Simulation summary

Pd (Fm-3m) | GFN1-xTB (tight binding) | volume: 15.8 Å3/atom; vs experiment: volume 14.75 Å³/atom (diffraction)
Ge3Sn3N8 (R3) | PET-OMAD-S (machine-learned potential) | lowest ω_opt(Γ) (< 0 if imaginary): 89.70 1/cm
ZrSi5C3Ge3 (P3m1) | DFT-PBE | formation energy from the elements: 0.25 eV/atom
ScAlO3 (R3c) | DFT-PBEsol | second-order elastic constant C13: 99.52 GPa | second-order elastic constant C33: 251.1 GPa | second-order elastic constant C44: 104.1 GPa | Poisson's ratio (Voigt–Reuss–Hill average): 0.269 | longitudinal sound velocity vl (polycrystalline): 8.951 km/s | aggregate shear-wave velocity VS: 5.029 km/s; vs experiment: ScAlO3 (Pnma): longitudinal speed of sound 9.25 km/s (polycrystal, bulk density 4.15 g/cm3), transverse speed of sound 4.86 km/s (polycrystal, bulk density 4.15 g/cm3)
PbZnSSe (P3m1), -0.75% uniaxial strain along [1-100] | PBE+D3(BJ) | volume: 25.1 Å3/atom
In2PAs (P3m1) | MACE-MPA-0 (machine-learned potential) | volume: 28.1 Å3/atom
InGaAsSb (Pmm2), -0.75% biaxial strain in the (001) plane | DFT-PBEsol | volume: 28.2 Å3/atom
Pb5C3 (Pmm2) | LAK (remark: doubtful: it includes the strain energy of another functional's geometry) | formation energy from the elements: 1.32 eV/atom
In2STe2 (R3m) | PBE+D3(BJ) | volume: 27.1 Å3/atom
WC-type CrC (P-6m2) | DFT-PBE | volume: 8.3 Å3/atom
Pb2SSe (Pmmm) | DFT (LDA) | calculated lowest direct band-gap energy E_dir: 0.274 eV; vs experiment: PbS0.5Se0.5 (alloy, Fm-3m): band gap 0.33 eV (300 K)
Hf3Zr2S3Se7 (P3m1), -0.75% biaxial strain in the (0001) plane | MACE-MPA-0+D3(BJ) (machine-learned potential) | strain energy: 1.149 meV per atom | mean in-plane stress σ∥ (positive = tensile): -1.068 GPa
GaBP2 (P-4m2) | DFT-r2SCAN | bulk modulus: 118 GPa
LaScNiO4 (I4mm) | DFT-PBEsol | formation energy from the elements: -2.54 eV/atom
ZnCd3Te4 (P-43m) | r2SCAN+rVV10 | formation energy from the elements: -0.51 eV/atom
NiCu3 (Cmmm) | PET-OMat-S (machine-learned potential) | volume: 11.5 Å3/atom
wurtzite LiF | GW (G₀W₀@PBE) | calculated band gap: 12.15 eV; vs experiment: LiF (rock salt, Fm-3m): band gap 13.7 eV (mostly low-temperature values)
In2PSb (P3m1) | PBE+D3 (remark: without LO-TO splitting) | highest phonon wavenumber at q = 0 (without LO–TO splitting): 288 1/cm
Sr2CaF6 (Immm), +3.6% biaxial strain in the (001) plane, other dimensions held | DFT-PBEsol | nearest-neighbor distance averaged over all atoms: 2.445 angstrom | shortest bond length from F to its first coordination sphere: 2.402 angstrom | d_max from F to its first coordination shell: 3.090 angstrom
TiNbGe2Si2 (F222) | PET-MAD-S 1.6 (machine-learned potential) | isotropic shear modulus μ (Hill approximation): 106.8 GPa | E_VRH: 254.9 GPa
Cd2Zn2S3Te (P3m1) | MACE-MPA-0 (machine-learned potential) | second-order elastic constant C44: 12.55 GPa | Poisson's ratio (Voigt–Reuss–Hill average): 0.347 | longitudinal sound velocity vl (polycrystalline): 3.770 km/s | aggregate shear-wave velocity VS: 1.823 km/s | θD from the mean sound velocity: 207.8 K
Ru2CuAl (Pmn21), +4.5% biaxial strain in the (001) plane, other dimensions held | DFT-PBEsol | DOS within ~0.2 eV of EF: 1.025 states/eV per atom | strain energy: 72.93 meV per atom | mean in-plane stress σ∥ (positive = tensile): 17.94 GPa
Na4SbVAs4 (I222) | DFT-PBE | volume: 27.7 Å3/atom
Na4AgF3Br2 (Immm) | DFT-PBEsol | d_max from Br to its first coordination shell: 3.025 angstrom
Ca2ScTaO6 (P4/mmm) | DFT (LDA) | lowest ω_opt(Γ) (< 0 if imaginary): -143.6 1/cm | average high-frequency dielectric constant: 4.923
Sn2Mo2SSe7 (P3m1) | DFT (LDA) | DOS within ~0.4 eV of EF: 0.387 states/eV per atom
Na2SeO (P-6m2), at 5 GPa | DFT-PBE | calculated lowest direct band-gap energy E_dir: 0.326 eV
H (I4/mmm), +1.2% uniaxial strain along [001] | GW (G₀W₀@LDA) | calculated band gap: 14.28 eV; vs experiment: H2 (solid, P63/mmc): optical gap 10.9 eV (electronic excitation threshold at zero pressure)
Cs2K2Co2O5 (P21/c) | PBE+U | unit-cell parameter a: 7.822 angstrom | cell parameter along the b axis: 5.867 angstrom | lattice parameter c: 10.22 angstrom | conventional-cell β: 95.90 deg
AlInN2 (Pmma) | rev-vdW-DF2 | calculated lowest direct band-gap energy E_dir: 0.646 eV; vs experiment: Al0.5In0.5N (alloy, wurtzite, P63mc): optical gap 2.56 eV (film, sputtered on sapphire, degenerate n-type 10^20-10^21 cm-3, Burstein-Moss shifted)
PbSnO3 (P4mm) | r2SCAN+rVV10 | volume: 13.6 Å3/atom; vs experiment: PbSnO3 (Fd-3m): volume 15.39 Å³/atom (diffraction)
hexagonal close-packed Rh | PET-OMAD-S (machine-learned potential) | bulk modulus: 300 GPa; vs experiment: Rh (fcc, Fm-3m): bulk modulus 280.1 GPa